DFT results

CaTeO4 [Pbcn], start: r²SCAN by G0W0 from r2SCAN -> smallest direct quasiparticle gap from G0W0 on top of r2SCAN 5.43 eV, minimum direct gap minus fundamental gap from G0W0 on top of r2SCAN 0.00 eV
ordered Hf0.25Ti0.75 [P6/mmm], (40-41)-oriented surface by r2SCAN+rVV10 -> surface energy σ 2.30 J m⁻²
Ti2MnOs [Fm-3m] by r²SCAN -> V/N 14.1 A^3/atom
BiCuMo2O8 [C2/m], (11-1)-oriented surface by r2SCAN+rVV10 -> surface energy σ 0.56 J m⁻²
Tl3AgTe2 [P21/c] by DD-RSH-CAM with spin-orbit coupling -> calculated bandgap 0.72 eV
ordered CdTe0.2S0.8 [I-4] by r²SCAN -> ε_elec from r2SCAN 5.98
body-centered cubic Ba by r2SCAN+rVV10 -> V/N 62.7 A^3/atom; vs experiment: volume = 63.44 Å³/atom (300 K, diffraction)
Sc2BiTe [Pbcm], (010)-oriented surface by r2SCAN+rVV10 -> surface energy σ 0.92 J m⁻²
CsAlO2 [Fd-3m] by r²SCAN -> net spin moment 0.00 μB per atom
InAl2N3 [Cmc21], neutral missing Al atom, Al-rich limit by r²SCAN -> energy of formation 9.68 eV
Pd5SnP [P4/mmm], (112)-oriented surface by r²SCAN -> surface energy σ 1.19 J m⁻²
VFe6Ge [P4/mmm] by r²SCAN -> max. atomic moment 2.79 μ_B, Js 1.54 T, unsigned degree of spin polarisation at EF 54 %
BaSr2O3 [P-3m1] by HSE06 with spin-orbit coupling -> HSE06 band-gap energy (SOC included) 4.08 eV, split-off energy Δ0 at the valence-band maximum in HSE06 0.182 eV, HSE06 spin splitting at the valence band maximum 0.000 meV, coefficient of the k-linear term in the valence-band-edge spin splitting calculated with HSE06 0.00 eV Å, Rashba character of the spin texture around the valence band maximum in HSE06 0.00 %, HSE06 spin-splitting energy ΔE at the CBM 0.000 meV
CuNi9O10 [P-1], neutral missing O atom, O-rich limit by r²SCAN -> energy of formation 3.56 eV
AcMg3Zn2 [P6/mmm], (11-20)-oriented surface by r²SCAN (remark: on the Ac3MgZn2 side of (11−20), next to Ac) -> dissociation barrier of adsorbed CH4 (r2SCAN) 1.10 eV, r2SCAN CH4(g) dissociative chemisorption barrier 0.935 eV, DFT-r2SCAN transition-state energy for bond cleavage in CH4 0.93 eV
wurtzite ZnO [P63mc] by r²SCAN -> modulus of rigidity 42 GPa, Young's modulus 115 GPa; vs experiment: shear modulus = 43 GPa (wurtzite, single crystal, average computed from measured stiffnesses), Young's modulus = 123 GPa
perovskite CaTcO3 by r²SCAN -> ΔHf -2.44 eV/atom
LaRh3 [P63/mmc], (0001) surface by RPA, on RPBE's structures -> hydrogen adsorption energy in the random phase approximation -0.52 eV
Sc2O3 [R-3c], Si in an interstitial position by r²SCAN (remark: may include the filling of a band, with the framework broken) -> binding energy of a single interstitial Si atom -5.65 eV
MgPt2Al [P4/mmm], (001)-oriented surface by r²SCAN -> surface energy σ 1.50 J m⁻²
Bi5Nb3O15 [Pnc2] by HSE -> calculated bandgap 2.56 eV
Zr4BN2 [C2/m], (001)-oriented surface, slab: large by BEEF-vdW, on RPBE's structures -> CO adsorption energy (BEEF-vdW) -2.42 eV
BiTiNbO6 [P1] by HSE -> net spin moment 0.00 μB per atom
RbWCl6 [C2/c], (10-1)-oriented surface, slab: large by learned potential, on a structure that it relaxed and DFT didn't -> MLIP adsorption energy of H (MLIP-relaxed structure, no DFT relaxation) 0.12 eV, MLIP adsorption energy of S (MLIP-relaxed structure, no DFT relaxation) 1.18 eV, adsorption energy of H relative to that of S from a machine-learned potential, on a structure relaxed with that potential rather than DFT -1.06 eV
Ni3Bi2Sb [Cmcm] by r²SCAN -> ΔHf -0.06 eV/atom
CrI2Cl [C2/m], (001)-oriented surface by r2SCAN+rVV10 -> ionization potential 6.16 eV
CoAl2O4 spinel, neutral missing O atom by r2SCAN+U -> vacancy-induced change in total magnetic moment 0.00 μ_B
Tm2SnTe [I41/amd], (101) surface by r²SCAN -> WF 3.63 eV
CaSc2O4 [Fd-3m] by HSE -> ΔHf -3.53 eV/atom
Pd7Ge [Fm-3m], (111)-oriented surface by the study of adsorption in HSE06 (starting from r2SCAN's structures) (remark: on one of two sides that nearly tie) -> ΔE_H* (HSE06) -0.73 eV, E_ads(H) − E_ads(S) (HSE06) 0.77 eV
Ta12Al8C3S [R32], spin polarisation off by r²SCAN -> ΔHf -0.50 eV/atom
Zr5Sb3S [P63/mcm], (11-22)-oriented surface by GGA-PBEsol -> surface energy σ 1.22 J m⁻²